DFT results

Q: What does r2SCAN give for HfVSi (I4/mmm) (remark: the magnetic order is undecided)?
A: The maximum atomic magnetic moment μ_max is 0.64 Bohr magnetons, the μ0M is 0.00 T, the magnitude of the spin polarisation of the Fermi-level density of states is 0.00 % and the ferromagnetic stabilization energy relative to the lowest competing magnetic order is -3 meV per magnetic atom.

Task: estimate the r2SCAN+U result for MgGaVO4 (Imma).
Answer: maximum atomic magnetic moment μ_max 1.55 Bohr magnetons, μ0M 0.00 T and ferromagnetic stabilization energy relative to the lowest competing magnetic order -3 meV per magnetic atom

Q: What does r2SCAN give for Ba4Fe4O11 (P1)?
A: The maximum atomic magnetic moment μ_max is 3.68 Bohr magnetons, the μ0M is 0.00 T and the ferromagnetic stabilization energy relative to the lowest competing magnetic order is -163 meV per magnetic atom.

Q: What does r2SCAN+rVV10 give for InV4Te8 (C2/m) (remark: the magnetic order is undecided)?
A: The maximum atomic magnetic moment μ_max is 1.95 Bohr magnetons, the μ0M is 0.24 T, the magnitude of the spin polarisation of the Fermi-level density of states is 64 % and the ferromagnetic stabilization energy relative to the lowest competing magnetic order is 2 meV per magnetic atom.

Q: What does r2SCAN give for CaLaCoNbO6 (Pc)?
A: The maximum atomic magnetic moment μ_max is 2.56 Bohr magnetons, the μ0M is 0.00 T and the ferromagnetic stabilization energy relative to the lowest competing magnetic order is -10 meV per magnetic atom.

Q: What does r2SCAN give for KNiTiS3 (P21/m)?
A: The maximum atomic magnetic moment μ_max is 0.75 Bohr magnetons, the μ0M is 0.00 T and the ferromagnetic stabilization energy relative to the lowest competing magnetic order is -25 meV per magnetic atom.

Q: What does r2SCAN give for Fe4Ni (I4/m)?
A: The maximum atomic magnetic moment μ_max is 2.88 Bohr magnetons, the μ0M is 2.40 T, the magnitude of the spin polarisation of the Fermi-level density of states is 56 % and the ferromagnetic stabilization energy relative to the lowest competing magnetic order is 198 meV per magnetic atom.
Experimentally, Fe0.8Ni0.2 (alloy) has a saturation moment per atom of 2.22 μB.

Q: What does r2SCAN give for CoNiSi (Pnma) (remark: the magnetic order is undecided)?
A: The maximum atomic magnetic moment μ_max is 1.20 Bohr magnetons, the μ0M is 0.00 T, the magnitude of the spin polarisation of the Fermi-level density of states is 0.00 % and the ferromagnetic stabilization energy relative to the lowest competing magnetic order is -2 meV per magnetic atom.

Q: What does HSE06 give for ilmenite-type MnGeO3?
A: The maximum atomic magnetic moment μ_max is 4.16 Bohr magnetons, the μ0M is 0.00 T and the ferromagnetic stabilization energy relative to the lowest competing magnetic order is -50 meV per magnetic atom.
Measurements on it find an ordered moment of 4.6 μB (for Mn, 4.2 K, time-of-flight neutron powder diffraction).

Q: What does r2SCAN give for Ni2MnTe3 (P21/m) (remark: the magnetic order is undecided)?
A: The maximum atomic magnetic moment μ_max is 3.85 Bohr magnetons, the μ0M is 0.00 T, the magnitude of the spin polarisation of the Fermi-level density of states is 0.00 % and the ferromagnetic stabilization energy relative to the lowest competing magnetic order is -3 meV per magnetic atom.

Task: estimate the r2SCAN result for ScMnPt6 (P4/mmm).
Answer: maximum atomic magnetic moment μ_max 4.11 Bohr magnetons, μ0M 0.44 T, magnitude of the spin polarisation of the Fermi-level density of states 15 % and ferromagnetic stabilization energy relative to the lowest competing magnetic order 6 meV per magnetic atom

Q: What does r2SCAN give for FeTi3S6 (P-31c)?
A: The maximum atomic magnetic moment μ_max is 3.38 Bohr magnetons, the μ0M is 0.00 T, the magnitude of the spin polarisation of the Fermi-level density of states is 0.00 % and the ferromagnetic stabilization energy relative to the lowest competing magnetic order is -14 meV per magnetic atom.
Experimentally, FeTi3S6 (phase not stated) has a saturation moment per atom of 0.21 μB (saturation moment, per intercalated metal atom).

Q: What does r2SCAN give for EuMo2Ge2N (P4/mmm)?
A: The maximum atomic magnetic moment μ_max is 6.67 Bohr magnetons, the μ0M is 0.76 T, the magnitude of the spin polarisation of the Fermi-level density of states is 23 % and the ferromagnetic stabilization energy relative to the lowest competing magnetic order is 9 meV per magnetic atom.

Q: What does r2SCAN+U give for Ca2TaMoO6 (P21/m)?
A: The maximum atomic magnetic moment μ_max is 1.62 Bohr magnetons, the μ0M is 0.00 T and the ferromagnetic stabilization energy relative to the lowest competing magnetic order is -53 meV per magnetic atom.

Q: What does r2SCAN give for Zr3Co2Zn (P4/mmm)?
A: The maximum atomic magnetic moment μ_max is 1.56 Bohr magnetons, the μ0M is 0.00 T, the magnitude of the spin polarisation of the Fermi-level density of states is 0.00 % and the ferromagnetic stabilization energy relative to the lowest competing magnetic order is -9 meV per magnetic atom.

Q: What does r2SCAN give for Hf2CoAl3 (P63/mmc)?
A: The maximum atomic magnetic moment μ_max is 1.21 Bohr magnetons, the μ0M is 0.21 T, the magnitude of the spin polarisation of the Fermi-level density of states is 68 % and the ferromagnetic stabilization energy relative to the lowest competing magnetic order is 40 meV per magnetic atom.

Q: What does r2SCAN give for PrUN2 (R-3m) (remark: 4f moments left out)?
A: The maximum atomic magnetic moment μ_max is 1.27 Bohr magnetons, the μ0M is 0.00 T, the magnitude of the spin polarisation of the Fermi-level density of states is 0.00 % and the ferromagnetic stabilization energy relative to the lowest competing magnetic order is -17 meV per magnetic atom.

Task: estimate the r2SCAN result for Ti2CrRh (Fm-3m).
Answer: maximum atomic magnetic moment μ_max 1.78 Bohr magnetons, μ0M 0.17 T, magnitude of the spin polarisation of the Fermi-level density of states 78 % and ferromagnetic stabilization energy relative to the lowest competing magnetic order 103 meV per magnetic atom

Q: What does r2SCAN give for fcc Co?
A: The maximum atomic magnetic moment μ_max is 1.95 Bohr magnetons, the μ0M is 1.98 T, the magnitude of the spin polarisation of the Fermi-level density of states is 59 % and the ferromagnetic stabilization energy relative to the lowest competing magnetic order is 267 meV per magnetic atom.
In experiments on it, the saturation magnetisation is 1.759 T (γ). In experiments on Co (cubic close-packed (fcc), nanocrystalline, Fm-3m), the ordered moment is 1.8 μB (film, 21.6 nm, for Co, 300 K, SQUID magnetometry).

Task: estimate the r2SCAN+U result for CuMg2IrO6 (P21/c).
Answer: maximum atomic magnetic moment μ_max 1.03 Bohr magnetons and μ0M 0.00 T

Q: What does r2SCAN give for Li3CuB3O7 (P-1)?
A: The maximum atomic magnetic moment μ_max is 0.68 Bohr magnetons, the μ0M is 0.00 T and the ferromagnetic stabilization energy relative to the lowest competing magnetic order is -26 meV per magnetic atom.

Task: estimate the r2SCAN result for Rh2Sn (Pnma) (remark: the magnetic order is undecided).
Answer: maximum atomic magnetic moment μ_max 0.21 Bohr magnetons, μ0M 0.08 T, magnitude of the spin polarisation of the Fermi-level density of states 25 % and ferromagnetic stabilization energy relative to the lowest competing magnetic order 4 meV per magnetic atom

Task: estimate the r2SCAN result for KLi2FeO3 (Cmcm).
Answer: maximum atomic magnetic moment μ_max 3.51 Bohr magnetons, μ0M 0.00 T and ferromagnetic stabilization energy relative to the lowest competing magnetic order -224 meV per magnetic atom

Task: estimate the r2SCAN result for KNiH3 (P63/mmc).
Answer: maximum atomic magnetic moment μ_max 0.79 Bohr magnetons, μ0M 0.00 T and ferromagnetic stabilization energy relative to the lowest competing magnetic order -101 meV per magnetic atom